Calculated properties

rubidium tetrafluoroaluminate (RbAlF4) (Pmmn, orthorhombic) was studied in HSE06, where its computed bandgap energy equals 9.58 eV.
Mg3Au (P63/mmc) was studied in RPBE, where its DFT-RPBE adsorption energy E_ads of H equals -0.125 eV and its DFT-RPBE CO adsorption energy equals -0.32 eV.
a Ta11V4(111) slab (P42/mnm, tetragonal) was studied in r²SCAN, where its surface energy σ equals 2.78 J m-2.
SrFe2(P2O7)2 (P-1, triclinic) was studied in r²SCAN+U+rVV10, where its ΔEf equals -2.48 eV per atom.
The (100) surface of As2Se2S (Pnma) was studied in r²SCAN+rVV10, where its E_vac − E_CBM (semilocal DFT) equals 4.61 eV and its semilocal ionization energy equals 5.28 eV.
Zn7Sn8BiAs16 (I-4) was studied in HSEsol, where its magnetic moment equals 0.00 μB per atom.
Ca26NiO27 (Fm-3m, cubic) was studied in r²SCAN, where its crystallographic density Dx equals 3.47 g/cm3, its decomposition energy (negative if stable) equals 15 meV per atom and its energy of cohesion equals 5.64 eV per atom.
Within r²SCAN, NaInTe2 (I-42d, tetragonal) is found to have a shear modulus of 6 GPa and an elastic modulus (E) of 17 GPa.
A dilute Y solute in Zr6C5 (C2/m) was studied in r²SCAN, where its Zr-site substitutional solution enthalpy of Y equals 0.62 eV, its heat of solution of yttrium on the zirconium sublattice at the solubility limit equals 0.62 eV and its volume change per Y atom substituting for Zr equals 5.4 Å³.
Within r²SCAN+U, Ba16Mn7GeO32 (C2/m, monoclinic) is found to have a shear modulus of 54 GPa and an elastic modulus (E) of 137 GPa.
NbNiAs (Pnma) was studied in r²SCAN, where its ΔEf equals -0.59 eV per atom.
Within r²SCAN, Sr2Ca2In2N (I41/amd, tetragonal) is found to have a ΔEf of -0.71 eV per atom.
Hg2CdSe3 (Cc, monoclinic) was studied in HSE06, where its computed minimum direct band gap equals 0.37 eV.
a SrIr2B2(110) slab (Fddd, orthorhombic) was studied in r²SCAN, where its surface energy σ equals 1.48 J m-2.
Within r²SCAN, calcium magnesium oxide (CaMgO2) (R-3m, rhombohedral) is found to have a shear modulus of 90 GPa and an elastic modulus (E) of 221 GPa.
Within r²SCAN, an YZr3O(221) slab (Pm-3m, cubic) is found to have a surface energy σ of 1.41 J m-2.
Within r²SCAN+rVV10, ScZr3O (Pm-3m, cubic) is found to have a magnetic moment of 0.00 μB per atom.
a ScAsTe(103) slab (Pnma, orthorhombic) was studied in r²SCAN, where its surface energy σ equals 0.61 J m-2.
Within r²SCAN, Sc6Pd7Al16 (Fm-3m, cubic) is found to have a mean formation energy of a set of vacancies of 1.27 eV.
Within HSE06 with spin-orbit coupling where it matters, at 300 K, ordered Hg0.2Cd0.8Se (R3m, rhombohedral) is found to have a HSE06 hole DOS mass of 0.73 m₀.
Within r²SCAN, Fe2Ni3 (C2/m) is found to have an incompressibility of 199 GPa.
Within r²SCAN, chalcopyrite BeGeP2 is found to have a crystallographic density Dx of 3.41 g/cm3, a decomposition energy (negative if stable) of -41 meV per atom and an energy of cohesion of 3.95 eV per atom.
AsTeS2 (P1) was studied in r²SCAN, where its crystallographic density Dx equals 3.49 g/cm3 and its decomposition energy (negative if stable) equals 49 meV per atom.
Within r²SCAN, RuIr4 (I4/m) is found to have a ΔEf of -0.03 eV per atom.
Experimentally, YTi2Ga4 (I4/mmm) has a volume of 17.65 Å³/atom (diffraction). Within PBEsol, YTi2Ga4 (I4/mmm) is found to have a volume per atom of 17.1 Å^3/atom.
a Sr6P3N(31-42) slab (R-3, rhombohedral) was studied in r²SCAN, where its surface energy σ equals 0.63 J m-2.
Within r²SCAN, a BaPd5Si2(001) slab (Immm, orthorhombic) (remark: on (001), S next to Ba and Pd, H to Pd) is found to have a dissociative chemisorption energy of H2S with fragments on neighbouring sites at the r²SCAN level of -1.86 eV.
Within r²SCAN, Gd2OS2 (Pnma, orthorhombic) is found to have a crystallographic density Dx of 6.35 g/cm3, a decomposition energy (negative if stable) of 7 meV per atom and an energy of cohesion of 6.24 eV per atom.
The (114) surface of HfTiRu2 (P4/mmm) was studied in r²SCAN, where its vacuum work function equals 3.57 eV.
BaIn2Te4 (I422, tetragonal) was studied in r²SCAN+rVV10, where its shear modulus equals 16 GPa and its elastic modulus (E) equals 39 GPa.
Within r²SCAN0, Y8Sc7SbO24 (P1, triclinic) (NSP calculation) is found to have a computed bandgap energy of 4.77 eV.
Within r²SCAN+rVV10, HoAuTeS (P3m1, trigonal) (remark: 4f moments left out) is found to have a magnetic moment of 0.00 μB per atom.